Calculated properties

r2SCAN meta-GGA run on Ni₄GeSi (P6̄m2, No. 187), under 3 GPa finished: density of states within about 0.2 eV of the Fermi level = 0.568 states/eV per atom
DFT (PBE) run on NbVC₂ (R3̄m, No. 166) finished: density of states within about 0.2 eV of the Fermi level = 0.515 states/eV per atom
DFT-LDA run on AuCs₂F₄ (I4/mmm, No. 139) finished: density of states within about 0.2 eV of the Fermi level = 0.362 states/eV per atom
PBE+D3(BJ) run on Zr₂S₃Te (P3m1, No. 156), (0001) in-plane biaxial strain of -1.5% finished: density of states within about 0.2 eV of the Fermi level = 0.533 states/eV per atom, energy relative to the unstrained cell = 4.415 meV/atom, mean in-plane stress, positive in tension = -1.973 GPa
DFT (PBE) run on Rb (Im3̄m, No. 229) finished: density of states within about 0.2 eV of the Fermi level = 0.903 states/eV per atom, mean Fermi velocity = 7.339 10⁵ m/s
r2SCAN+rVV10 run on ReTaS₂Se₂ (P3m1, No. 156) finished: density of states within about 0.2 eV of the Fermi level = 0.717 states/eV per atom
vdW-DF-C09 run on Ga₄SeTe₅ (Cm, No. 8), same cell size and shape as Sb₄SeTe₅ (remark: doubtful) finished: density of states within about 0.2 eV of the Fermi level = 0.426 states/eV per atom
WC run on CoFeS₂ (R3̄m, No. 166) finished: density of states within about 0.2 eV of the Fermi level = 0.946 states/eV per atom, mean Fermi velocity = 1.926 10⁵ m/s, spin polarisation near the Fermi level = -59.02 %, largest spin moment on one atom = 2.904 μB
DFT (PBE) run on W₃Mo (P2/m, No. 10) finished: density of states within about 0.2 eV of the Fermi level = 0.485 states/eV per atom, mean Fermi velocity = 7.273 10⁵ m/s
WC run on TiMoRu3Ni3 (P4mm) finished: density of states within about 0.2 eV of the Fermi level = 0.787 states/eV per atom
optB88-vdW run on HfSi (Cmmm, No. 65), same cell size and shape as TiSi (remark: doubtful) finished: density of states within about 0.2 eV of the Fermi level = 0.325 states/eV per atom
DFT (PBE) run on SnMnSe₃ (R3, No. 146), [0001] axis strained uniaxially by -2% finished: density of states within about 0.2 eV of the Fermi level = 0.413 states/eV per atom, spin polarisation near the Fermi level = 13.32 %, largest spin moment on one atom = 3.950 μB, energy relative to the unstrained cell = 1.351 meV/atom, uniaxial stress, positive in tension = -0.713 GPa
DFT (PBE) run on NiVF (R3m, No. 160), (0001) in-plane biaxial strain of -2.25% finished: density of states within about 0.2 eV of the Fermi level = 0.921 states/eV per atom, mean Fermi velocity = 2.750 10⁵ m/s, energy relative to the unstrained cell = 12.29 meV/atom, mean in-plane stress, positive in tension = -7.736 GPa
PBE+D3(BJ) run on MoTiS₂Se₂ (P3m1, No. 156), same cell size and shape as WMoS₂Se₂ finished: density of states within about 0.2 eV of the Fermi level = 0.254 states/eV per atom
RPBE run on TiHf₂N₂ (R3m, No. 160) (remark: doubtful: the average over energy may be far from the value at the Fermi level itself, and can even change the other way) finished: density of states within about 0.2 eV of the Fermi level = 0.357 states/eV per atom
DFT-LDA run on CoRu3Si4 (Pm) finished: density of states within about 0.2 eV of the Fermi level = 0.655 states/eV per atom, spin polarisation near the Fermi level = 0.12 %, largest spin moment on one atom = 0.342 μB
r2SCAN+rVV10 run on SrAl2Si2 (P-3m1) finished: density of states within about 0.2 eV of the Fermi level = 0.096 states/eV per atom
DFT (PBEsol) run on CSi7 (Cm), +1.5% biaxial strain in the (001) plane, other dimensions held finished: density of states within about 0.2 eV of the Fermi level = 0.068 states/eV per atom, energy relative to the unstrained cell = 6.035 meV/atom, mean in-plane stress, positive in tension = 3.635 GPa
r2SCAN+rVV10 run on InCuSi (I4mm, No. 107) (remark: doubtful) finished: density of states within about 0.2 eV of the Fermi level = 0.413 states/eV per atom, mean Fermi velocity = 10.63 10⁵ m/s
r2SCAN meta-GGA run on NbOS (Cmmm, No. 65), under 8 GPa finished: density of states within about 0.2 eV of the Fermi level = 0.455 states/eV per atom
WC run on B1 GdN finished: density of states within about 0.2 eV of the Fermi level = 0.060 states/eV per atom, spin polarisation near the Fermi level = 71.23 %, largest spin moment on one atom = 6.951 μB [experimental value: GdN (Fm-3m): ordered moment 7 μB (film, 79.4 nm, for Gd, SQUID saturation magnetisation)]
PW91 run on Co3NiCu3Zn (P-6m2) finished: density of states within about 0.2 eV of the Fermi level = 0.813 states/eV per atom, spin polarisation near the Fermi level = -53.38 %, largest spin moment on one atom = 1.526 μB
DFT (PBEsol) run on Al₂CuPd (P3̄m1, No. 164), same cell size and shape as AuCuAl₂ finished: density of states within about 0.2 eV of the Fermi level = 0.479 states/eV per atom, mean Fermi velocity = 8.064 10⁵ m/s
DFT-LDA run on LiCu2P2 (I4/mmm), -1.2% uniaxial strain along [001] finished: density of states within about 0.2 eV of the Fermi level = 0.185 states/eV per atom, energy relative to the unstrained cell = 1.221 meV/atom, uniaxial stress, positive in tension = -2.351 GPa